3R-MoS2, two-dimensional (2D) nanosheet, 2L by LAK (remark: doubtful) -> ionization potential (IP) 5.68 eV; vs observed: MoS2 (2H monolayer, P63/mmc): ionisation energy = 6.02 eV (monolayer, UPS)
β-GaSe (space group P6_3/mmc), two-dimensional (2D) nanosheet, 2L by PBE0@PBE -> ionization potential (IP) 6.21 eV; vs observed: GaSe (phase not stated): ionisation energy = 5.4 eV
(001)-oriented ordered Hf0.5Zr0.5O2 surface (space group P2_1), slab thickness = 10.4 Å by PBE0@PBE -> ionization potential (IP) 6.16 eV
(11-20)-oriented ordered Ga0.5Al0.5P surface (space group P3m1), slab thickness = 9.6 Å by HSE06@PBE -> ionization potential (IP) 6.09 eV
ordered In0.75Ga0.25Se0.75S0.25, two-dimensional (2D) nanosheet by r2SCAN meta-GGA (remark: doubtful) -> ionization potential (IP) 6.22 eV
YScInN3 (space group P3m1), (11-20) surface, 5.0 Å film by revPBE -> ionization potential (IP) 3.10 eV
BiSbSe3 (space group R3m), two-dimensional (2D) nanosheet, layer count 1 by PBEsol+D3(BJ) -> ionization potential (IP) 5.49 eV
beta-Ge3N4 (space group P63/m), (0001) surface, 6.2 Å film by GGA-PBEsol -> ionization potential (IP) 6.27 eV
(010)-oriented BiSbSTe2 surface (space group Pm), slab thickness = 10.5 Å by DFT-LDA -> ionization potential (IP) 5.04 eV
Rb2S, (111) slab, ≈9 Å thick, Rb → K substitution at the outermost Rb sites by GGA-PBE -> ionization potential (IP) 3.30 eV
Bi3SbS2Te4, two-dimensional (2D) nanosheet by HSEsol (remark: doubtful) -> ionization potential (IP) 5.62 eV
SnGeTe2 (space group Cm), (010) surface, 4.3 Å film by DFT-LDA -> ionization potential (IP) 4.57 eV
(100)-oriented ordered Hf0.5Ti0.5O2 surface (space group I-4m2), slab thickness = 9.7 Å by HSE06 hybrid DFT -> ionization potential (IP) 7.44 eV
(110)-oriented chalcopyrite MgSiAs2 surface (space group I-42d), slab thickness = 10.5 Å by HSEsol -> ionization potential (IP) 5.70 eV
GeSiO4 (space group C2), (100) surface, 4.2 Å film by RPBE -> ionization potential (IP) 8.03 eV
La2SbBi (space group R-3m), (11-20) surface, 4.6 Å film by GGA-PBEsol -> ionization potential (IP) 3.94 eV
BaSnS2, (010) slab, ca. 12 Å thick by r2SCAN+rVV10 -> ionization potential (IP) 3.89 eV
(010)-oriented Al3PAsSb surface (space group Cm), slab thickness = 8.2 Å by GGA-PBEsol -> ionization potential (IP) 5.33 eV
alpha-GeSe (space group Pnma), two-dimensional (2D) nanosheet, 2L by DFT-LDA -> ionization potential (IP) 4.78 eV; vs observed: GeSe (orthorhombic (GeS-type, Pnma)): ionisation energy = 5.47 eV (photoemission)
SiO2, (110) slab, ca. 12 Å thick by PBE0@PBE -> ionization potential (IP) 9.59 eV
(11-20)-oriented SbPbAsO6 surface (space group P312), slab thickness = 5.2 Å by GGA-PBE -> ionization potential (IP) 6.71 eV
(010)-oriented Li2CrO3 surface (space group Cc), slab thickness = 4.2 Å by DFT-LDA -> ionization potential (IP) 3.33 eV
(010)-oriented In2AlP3 surface (space group Imm2), slab thickness = 18.2 Å by r2SCAN+D3(BJ) -> ionization potential (IP) 5.53 eV
(100)-oriented ordered Cd0.5Hg0.5S surface (space group Pca2_1), slab thickness = 3.6 Å by DFT-LDA -> ionization potential (IP) 5.77 eV